## rock-salt YS (Fm-3m), nonmagnetic calculation
r2SCAN+rVV10 results
E_f: -2.3 eV/atom

## La3BiO6 (R-3), start: r²SCAN
G0W0@r2SCAN results
minimum direct G0W0 band gap (r2SCAN starting point): 4.56 eV
minimum direct gap minus fundamental gap from G0W0 on top of r2SCAN: 0.11 eV

## L12 Al3Zr (111) surface (Pm-3m)
r²SCAN results
F adsorption energy (r2SCAN): -1.293 eV

## W3TaB4 (001) surface (Pmm2)
PBEsol results
surface energy: 3.1 J m⁻²

## SrTl2O2 (R-3m)
HSE06 results
calculated direct gap E_g^dir: 2.62 eV

## weberite-type TaLa3O7 (Cmcm)
HSE06 results
calculated direct gap E_g^dir: 5.13 eV
calculated band gap in the presence of spin-orbit coupling: 5.00 eV
experiment: band gap 4.6 eV (orthorhombic weberite)

## SnTiPb18O22 (001) surface (I4)
r2SCAN+rVV10 results
remark: may be polar
surface energy: 0.4 J m⁻²

## SrPb2B2O6 (P-3)
r2SCAN+rVV10 results
mean atomic volume: 17 Å³ per atom

## SrGa2Sb2O7 (R32)
r2SCAN+rVV10 results
E_f: -2.0 eV/atom

## GaBaF5 (P2_12_12_1)
r²SCAN results
ρ_calc: 5.14 g/cm³
energy above the lowest-energy combination of other phases: -77 meV per atom
E_coh: 4.85 eV/atom

## GaBiTeO6 (P-31c)
r²SCAN results
rigidity modulus: 70 GPa
E: 181 GPa

## SnCo4Mn3 (I4/mmm)
r²SCAN results
ρ_calc: 8.75 g/cm³
energy above the lowest-energy combination of other phases: 49 meV per atom
E_coh: 4.09 eV/atom
total density of states (TDOS) at E_F: 0.72 per eV per atom

## CrO2 (Pnma)
r²SCAN results
mean atomic volume: 10 Å³ per atom
experiment: CrO2 (P42/mnm): volume 9.50 Å³/atom (diffraction)

## Tl2Cu2GeSe4 (Ibam)
r2SCAN+rVV10 results
calculated bandgap energy: 0.1 eV

## TiCu4S4 (I-42m)
r²SCAN results
ρ_calc: 4.63 g/cm³
energy above the lowest-energy combination of other phases: -52 meV per atom
E_coh: 4.29 eV/atom

## pyrochlore Nb2Hg2O7
DD-r2SCANH with spin-orbit coupling results
DD-r2SCANH minimum direct gap minus fundamental gap: 0.61 eV

## ordered Mg0.25Cd0.5Zn0.25Te (I-4)
HSE06 results
calculated bandgap energy: 2.1 eV

## beta-CuSCN (P6_3mc), tellurium substitutional on sulfur
the study of a defect (r2SCAN, against HSE06's band edges) results
E_f(defect) at E_F = (E_V + E_C)/2 for the most favorable chemical potentials: 0.71 eV

## Ti4CN3 (R-3m)
r2SCAN, at 300 K with vibrations results
equilibrium volume at 300 K (r2SCAN + phonons): 9.74 Å³ per atom

## AlAcCa (11-22) surface (P6_3/mmc)
r²SCAN results
surface energy: 0.9 J m⁻²

## ZnIrZr2 (111) surface (Fm-3m)
r²SCAN results
surface energy: 1.4 J m⁻²

## Ta2HfC2 (R-3m)
r²SCAN results
mean atomic volume: 13 Å³ per atom

## IrCoCa2O6 (P2_1/c)
r²SCAN results
ρ_calc: 6.31 g/cm³
energy above the lowest-energy combination of other phases: 54 meV per atom
E_coh: 5.27 eV/atom

## TiZr2N2 (010) surface (C2/m)
r²SCAN results
surface energy: 1.7 J m⁻²

## Mo3Sb7 (Im-3m), nonmagnetic calculation
r2SCAN+rVV10 results
calculated bandgap energy: 0.0 eV

## AlMnHo (Imma)
r²SCAN results
remark: 4f moments left out
highest magnetic moment on any atom: 3.75 μ_B
saturation magnetization: 0.00 T
magnitude of the spin polarization at the Fermi level: 0.00 %
ferromagnetic stabilization energy relative to the lowest competing magnetic order: -61 meV per magnetic atom

## ordered Ge0.75Si0.25Te (R3m)
r2SCAN+rVV10 results
B_0: 37 GPa

## BaSbO2Cl (130) surface (Cmcm)
r2SCAN+rVV10 results
remark: about 0.8 eV more on a face of like energy
electron affinity (semilocal DFT): 1.81 eV
semilocal ionisation potential IP = E_vac − E_V: 5.14 eV

## Sc3IrO7 (Pm)
HSE06 results
calculated bandgap energy: 1.8 eV

## Rh3Ti4 (14-50) surface (R-3)
r²SCAN results
workfunction: 4.3 eV

## TaXe8I7F56 (103) surface (I4)
r2SCAN+rVV10 results
remark: perhaps lowered by a distortion
surface energy: 0.1 J m⁻²

## NbTa4C4 (001) surface (I4/m)
RPA, on RPBE's structures results
CO adsorption energy E_ads calculated within the random-phase approximation (RPA): -2.05 eV